Within PBEsol, LiBeAs [P4/nmm] (+1.5% biaxial strain in the (100) plane) is found to have a mean atomic volume of 15 Å3/atom. Experimentally, unstrained LiBeAs (P4/nmm) has a volume of 14.57 Å³/atom (diffraction). Within r²SCAN, AlInCaTe4 [P4/nbm] is found to have a mean atomic volume of 34 Å3/atom. Within LDA, AgBa2As [R-3m] (remark: doubtful: it includes the strain energy of another functional's geometry) is found to have an enthalpy of formation of -0.6 eV atom⁻¹. VSe (vanadium monoselenide) [P-6m2] was studied in r²SCAN, where its mean density of states in a window of roughly ±0.2 eV centred on EF equals 0.868 states/eV per atom and its Fermi-surface average of vF equals 3.025 10⁵ m/s. SnCa2S3 [Immm] was studied in r²SCAN, where its lattice parameter a equals 4.057 angstrom, its b lattice parameter equals 5.746 angstrom, its cell length c equals 12.26 angstrom, its ρ equals 3.428 g cm⁻³, its average distance from each atom to its closest neighbor equals 2.852 angstrom and its average distance from S to its 6 nearest neighbors equals 2.878 angstrom. Within r²SCAN, NbSnGe2 [Pmc21] is found to have a ρ of 7.562 g cm⁻³, an average distance from each atom to its closest neighbor of 2.637 angstrom, a lattice parameter a of 3.871 angstrom, a b lattice parameter of 5.690 angstrom, a cell length c of 7.116 angstrom and a ⟨d⟩ from the Nb site to its 4 NNs of 2.745 angstrom. Zn2Mg2S3Se [P3m1] was studied in PBEsol+D3, where its enthalpy of formation equals -1.1 eV atom⁻¹. CuAs [P-3m1] was studied in PET-OMat-S (machine-learned potential), where its mean atomic volume equals 18 Å3/atom.